Calculations on Ca₂InO₆Os (P2₁/c, #14) with r²SCAN yield a bulk/shear modulus ratio of 2.22, a longitudinal acoustic velocity of 6.39 km s⁻¹, a sound velocity v_T (shear mode) of 3.39 km s⁻¹, a Debye-averaged speed of sound of 3.79 km s⁻¹, a characteristic Debye temperature Θ of 489 K and a κ_min of 1.4 W m-1 K-1. Calculations on B4 magnesium sulphide with r2SCAN+SOC yield a r2SCAN band gap with spin-orbit coupling of 4.14 eV. With r2SCAN+rVV10, we obtain for Cl₆KPbY (P3̄1c, #163) an average K Bader charge of 0.88 e, an average Pb Bader charge of 1.35 e, an average Y Bader charge of 2.18 e and an average Cl Bader charge of -0.73 e. With r²SCAN, we obtain for SrLaPt2In4 (Amm2) a 400–700 nm absorption cross section per volume of a sphere in water in the small-particle limit of 16 μm²/μm³ and a 700–1350 nm absorption cross section per volume of a sphere in water in the small-particle limit of 6.1 μm²/μm³. With r²SCAN, we obtain for Ag₃Cu₂Pd₂ (Cmmm, #65) an ε_2^inter(0.5 eV) of 63, an ε_2^inter(0.75 eV) of 26, an ε_2^inter(1 eV) of 18, an ε_2^inter(1.25 eV) of 18, an ε_2^inter(1.5 eV) of 18 and an ε_2^inter(2 eV) of 13. Calculations on Ge₃NiSc₄ (Pmm2, #25) with r²SCAN yield a ρλ along the worst axis of 42.0 ×10⁻¹⁶ Ω m². With r²SCAN, we obtain for Pd₉Sb₃Y₂ (C2/c, #15) an atomic volume of 18 Å^3/atom. Calculations on BaIrSnZn₂ (P4/mmm, #123) with r²SCAN yield a perceptual lightness L* of 70, a CIE 1976 a* coordinate of 3, a color parameter b* of -3 and a CIELAB chroma C* of 4. Calculations on CaMnP₂ (P4/nmm, #129) with r²SCAN yield a magnetic moment per atom of 0.0 μ_B/atom. Calculations on InIr₂Zr (Pmmm, #47) with r²SCAN yield a 400–700 nm absorption cross section per volume of a sphere in water in the small-particle limit of 11 μm²/μm³ and a 700–1350 nm absorption cross section per volume of a sphere in water in the small-particle limit of 5.5 μm²/μm³. Calculations on BaBr₃ (P2₁/m, #11) with HSE yield a theoretical bandgap energy of 0.0 eV. Calculations on Fe₁₀Si (C2/m, #12) with r²SCAN yield an elastic shear modulus of 80.5 GPa, a Young modulus of 211 GPa, a transverse contraction ratio of 0.31, a calculated density of 7.67 g/cm^3, a bulk modulus −V(∂P/∂V) of 183 GPa and a universal anisotropy index A^U of 1.5. Calculations on BBiS₄Sr (P2₁/m, #11) with HSE yield a theoretical bandgap energy of 2.4 eV. Calculations on O₆SnSr₂Ti (Fm3̄m, #225) with r²SCAN yield an atomic volume of 13 Å^3/atom. With r2SCAN+U+rVV10, we obtain for Br₆CsMnPm (P312, #149) (remark: 4f levels left out) a distance to the convex hull of 66 meV per atom, a calculated density of 3.80 g/cm^3 and a total mag. moment w/o 4f contribution of 5 μB per formula unit. With r2SCAN+rVV10, we obtain for Ge₂RhSe₂Te₂ (C2/m, #12) an ε_2^inter(0.5 eV) of 29, an ε_2^inter(0.75 eV) of 18, an ε_2^inter(1 eV) of 8.2, an ε_2^inter(1.25 eV) of 4.8, an ε_2^inter(1.5 eV) of 7.4 and an ε_2^inter(2 eV) of 21. With r²SCAN, we obtain for Ni₄RhSi₃Y₂ (P4̄m2, #115) a 400–700 nm absorption cross section per volume of a sphere in water in the small-particle limit of 22 μm²/μm³ and a 700–1350 nm absorption cross section per volume of a sphere in water in the small-particle limit of 6.0 μm²/μm³. With r²SCAN, we obtain for Hf₃Ru₂Ta (P4/mmm, #123) an average Bader volume per Hf atom of 14.0 Å^3, an average Bader volume per Ta atom of 23.0 Å^3 and an average Bader volume per Ru atom of 21.2 Å^3. With r2SCAN+rVV10, we obtain for CsCuPuTe₃ (Cmcm, #63) a formation energy per atom of -1.0 eV atom⁻¹. With r2SCAN+rVV10, we obtain for Ca₅SnTe₆ (C2/m, #12) a stiffness matrix element C44 of 35.5 GPa, a stiffness matrix element C55 of 35.5 GPa, a stiffness matrix element C66 of 27.0 GPa, a stiffness matrix element C15 of -12.0 GPa, a stiffness matrix element C25 of 12.0 GPa and a stiffness matrix element C35 of 0.0 GPa. Experiment gives Cs3O14Ta5 (Pbam) a volume of 16.36 Å³/atom (295 K, diffraction). Calculations on Cs₃O₁₄Ta₅ (P31m, #157) with r²SCAN yield an atomic volume of 19 Å^3/atom. With r²SCAN, we obtain for ScHf4In (Cmmm) a 5p-projected electron count per In site in the occupied bands of 2.8 and a centre of gravity of the occupied In 5p states with respect to the Fermi energy of -2.05 eV. Calculations on BiSe₄Sr₃ (I4/mmm, #139) with r2SCAN+rVV10 yield a density of states at the Fermi level of 0.11 per eV per atom. With r²SCAN, we obtain for Gd₆O₁₂Tc (R3̄, #148) a magnitude of C_Q(Tc) of 37.6 MHz and a frequency of the uppermost Tc NQR line of 6.26 MHz.